Calculated properties

Crystal; Symmetry; System; measured; Theory; Result
CaZrV2O8; I-4m2; -; -; PBE0; ΔE_f -2.94 eV atom⁻¹
Hg₂Ge₂As₃P; No. 5; (310)-oriented surface; -; r2SCAN+rVV10; surface energy σ 0.65 J/m²
Ti₂Se; No. 129; non-spin-polarized; Ti2Se (Pnnm): volume 16.46 Å³/atom (diffraction); r2SCAN+rVV10; atomic volume 18.1 Å^3/atom
Ta₂GaN; No. 194; -; -; r²SCAN; "density ρ 13.60 g/cm3; energy relative to competing phases 131 meV per atom; cohesive energy E_c 6.56 eV atom⁻¹; density of states at the Fermi energy 0.29 per eV per atom"
Y₈C₃O₂; No. 12; (110)-oriented surface; -; r2SCAN+rVV10; surface energy σ 1.32 J/m²
WC-type MoN; P-6m2; neutral N vacancy, N-rich; -; r²SCAN; ΔE_f 0.19 eV
Zr₂TiN₃; No. 71; -; -; r2SCAN+rVV10; theoretical electronic band gap 0.00 eV
ZrFeCo; No. 74; (011)-oriented surface; -; r²SCAN; surface energy σ 2.42 J/m²